Benchmark for KH2C10O8S4 (P-1)

Volume: calculated: r2SCAN 13.8 Å³/atom | measured: 13.72 Å³/atom (293 K, diffraction)